Calculated properties

With PBEsol, we obtain for hexagonal close-packed Ni a volume of 10.4 Å³/atom. In the lab, Ni (Fm-3m) shows a volume of 10.94 Å³/atom (293 K, diffraction).

Calculations on Ta3Mo3N4 [P4mm, #99] (shear strain of +4.5% between the [001] and [110] directions) with PBEsol yield a mean distance to the nearest neighbour of 2.150 Å, a shortest distance from Mo to its first shell of neighbours of 2.118 Å and a longest distance from Mo to its first shell of neighbours of 2.225 Å.

With LDA, we obtain for Al2PdAu [Fm-3m, #225] (remark: doubtful) a density of 10.15 g/cm³.

Calculations on S [Pm-3m, #221] (P = 4.5 GPa) with PBEsol yield a density of 3.398 g/cm³, a mean distance to the nearest neighbour of 2.502 Å and a shortest distance from S to another atom of 2.502 Å. When S (octahedral (orthorhombic), Fddd) at ambient pressure is measured, the density is 2.07 g/cm³ (273 K).

With r2SCAN, we obtain for BaSrHf2O6 [Pmm2, #25] (remark: doubtful: it includes the strain energy of another functional's geometry) a formation energy of -3.72 eV/atom.

With HSE06@PBE, we obtain for a 2D slab of CaPb3I8 (biaxial in-plane strain ε = +1.5%) an ionization energy of 7.02 eV.

With PBEsol, we obtain for ZnSnPbCl6 [P312, #149] a formation energy of -1.03 eV/atom.

With PBEsol, we obtain for a 2D slab of ScBCO (remark: without LO-TO splitting) a highest zone-center phonon frequency of 728 cm-1.

With SevenNet-l3i5 (machine-learned potential), we obtain for monoclinic CuMnO2 (-0.75% strain applied along the [010] axis) an energy relative to the unstrained cell of 0.327 meV/atom and a uniaxial stress, positive in tension of -1.152 GPa.

With PBE+D3(BJ), we obtain for SnHfS2Se2 [P3m1] (on the lattice of SnPtS2Se2) a mean distance to the nearest neighbour of 2.592 Å and a mean distance from the Hf site to its 6 nearest neighbours of 2.597 Å.

With PBEsol, we obtain for defect chalcopyrite ZnGa2S4 ((001) biaxial strain, ε = +1%) a mean electron effective mass of 0.21 m_e.

With PBE, we obtain for PbAl2ZrO6 [Imm2] a computed band gap of 2.26 eV.

With PBEsol, we obtain for SiO2 [Cc, #9] (P = 2 GPa) a longest distance from O to its first shell of neighbours of 1.627 Å and a change in volume of -9.659 %.

Calculations on CoPt [Pm-3m, #221] with SCAN yield a computed band gap of 0.00 eV. In experiments on CoPt (P4/mmm), the band gap is 0 eV (metallic, no gap).

With HSE06, we obtain for CsMnCl3 [R-3m] (remark: not the ground state) a computed band gap of 4.10 eV.

Calculations on beta-Ge3N4 [P63/m] (started as P63/m) with PBEsol yield a computed smallest direct gap of 1.981 eV.